BOTi₃ (Pnma)
functional: PBEsol
B0: 210 GPa

Ti2MoCr (P4/nmm)
functional: r2SCAN
mean atomic volume: 16 Å^3/atom

Mg₆NaNiO₈ (I4/mmm)
functional: r2SCAN+U
maximum local magnetic moment: 0.98 μB
saturation magnetization: 0.08 T
energy of the lowest non-ferromagnetic order relative to the ferromagnetic state: 5 meV per magnetic atom

Ag₃Ba₃V₄ (C2/m)
functional: r2SCAN
magnetic moment per atom: 0.1 μ_B/atom

FeTe₄ (Cmcm)
functional: r2SCAN+rVV10
magnetic moment per atom: 0.5 μ_B/atom

CMgN₂Ti₂ (P-3m1)
functional: r2SCAN
magnetic moment per atom: 0.0 μ_B/atom

HfSbSe₆Si (P-1)
functional: r2SCAN+rVV10
computed VBM–CBM gap: 0.7 eV

AlCaCo₂Si₂ (Cmmm)
functional: r2SCAN
magnetic moment per atom: 0.0 μ_B/atom

Ba₄Mn₃O₁₀ (Cmce)
functional: r2SCAN
maximum local magnetic moment: 2.43 μB
saturation magnetization: 0.00 T
energy of the lowest non-ferromagnetic order relative to the ferromagnetic state: -38 meV per magnetic atom
observed: ordered moment 2.23 μB (orthorhombic, zigzag chains of face-sharing trimers, powder, for Mn, neutron diffraction)

Be₂CoMnNi₃Si (P-4m2)
functional: r2SCAN
rigidity modulus: 108 GPa
Young's modulus: 273 GPa

Ca₂O₄Zr (P2₁/c)
functional: r2SCAN
rigidity modulus: 60 GPa
Young's modulus: 156 GPa

Co₁₆FeMn₇Si₈ (Fm-3m)
functional: r2SCAN
B0: 238 GPa

BaCo₂MgN₂ (P4₂/mcm)
functional: r2SCAN
magnetic moment per atom: 0.0 μ_B/atom

CoCuGa₂ (Fm-3m)
functional: HSE06
computed VBM–CBM gap: 0.0 eV

Mn₂O₅W (Immm)
functional: r2SCAN+U
crystal density: 5.55 g/cm^3
formation energy with respect to competing phases: 204 meV per atom

AlMo₅O₉ (P2/c)
functional: r2SCAN+U
mean atomic volume: 11 Å^3/atom